Calculated properties

When B2O6ZnZr (R-3, #148) is calculated with DFT-HSE06, the calculated minimum direct band gap is 5.96 eV, the ρ is 4.57 g cm⁻³ and the signed distance to the hull of all other phases (positive above) is 61 meV per atom.

We ran DFT-HSE06 on Ba2Si (Fm-3m, #225) and found that its calculated minimum direct band gap is 0.39 eV, its calculated band gap with SOC is 0.33 eV, its ρ is 3.93 g cm⁻³ and its signed distance to the hull of all other phases (positive above) is 31 meV per atom.

In experiments on O4ScV (I41/amd), the optical gap is 3.49 eV (77 K, lowest band of the luminescence excitation spectrum). When O4ScV (P2/c, #13) is calculated with DFT-HSE06, the calculated minimum direct band gap is 3.55 eV.

We ran DFT-HSE06 on sulvanite Cu3TaTe4 and found that its calculated minimum direct band gap is 2.32 eV, its calculated band gap with SOC is 1.74 eV, its ρ is 6.69 g cm⁻³ and its signed distance to the hull of all other phases (positive above) is -100 meV per atom.